Computed values

[r2SCAN+D4] Ni4B3 (Pnma, #62): V/N = 8 Å³ per atom; vs lab value: volume = 8.36 Å³/atom (diffraction)
[r2SCAN+rVV10] cubanite (CuFe2S3) (Pnma, #62): rigidity modulus μ of the isotropic aggregate = 24.9 GPa, tensile modulus (isotropic) = 67.0 GPa, effective isotropic Poisson ratio = 0.346, C11 = 116 GPa, C12 = 49.2 GPa, C13 = 51.0 GPa
[HISS] thulium sesquisulfide (Tm2S3) (Ia-3, #206), geometry: r2SCAN (remark: 4f levels left out): theoretical energy band gap = 3.6 eV; vs lab value: Tm2S3 (cubic): band gap = 2.43 eV
[HSE06 with spin-orbit coupling] chalcostibite copper antimony disulfide, lattice parameters and atomic positions from r2SCAN+rVV10: theoretical lowest direct bandgap = 1.64 eV; vs lab value: smallest direct gap = 1.45 eV (powder, diffuse reflectance)
[B3LYP] tetragonal BiOI (P4/nmm) (remark: it relaxed far from the starting structure): maximum phonon frequency at Γ with the non-analytical term correction = 488 cm^-1
[optB88-vdW] BaPd(IO3)4 (P1, #1): ΔHf = -0.8 eV atom⁻¹
[r2SCAN-L] rock salt lead(II) telluride (Fm-3m, #225): V/N = 35 Å³ per atom; vs lab value: volume = 33.90 Å³/atom (diffraction)
[revPBE] BaV2O6·H2O (P2_12_12_1, #19) (remark: it relaxed far from the starting structure): rigidity modulus μ of the isotropic aggregate = 12.2 GPa, tensile modulus (isotropic) = 29.0 GPa, effective isotropic Poisson ratio = 0.191, C11 = 39.9 GPa, C12 = 10.9 GPa, C13 = 7.6 GPa
[DFT (PBE)] GdIr2 (Fd-3m, #227): ΔHf = -0.8 eV atom⁻¹; vs lab value: formation enthalpy = -210 kJ/mol (powder, direct synthesis calorimetry)
[OFR2] chalcopyrite cadmium germanium phosphide: lattice parameter a = 5.735 Å, cell parameter along the c axis = 10.805 Å; vs lab value: a = 5.74 Å
[RPBE] A15 niobium stannide (Pm-3n, #223): lattice parameter a = 5.350 Å; vs lab value: a = 5.29 Å (beta-W type, 75.1 at.% Nb)
[rev-vdW-DF2] Pd2Ga (Pnma, #62): lattice parameter a = 5.536 Å, b lattice parameter = 4.076 Å, cell parameter along the c axis = 7.842 Å; vs lab value: a = 5.483, b = 4.056, c = 7.786 Å (295 K, diffraction, on the paper's own axes)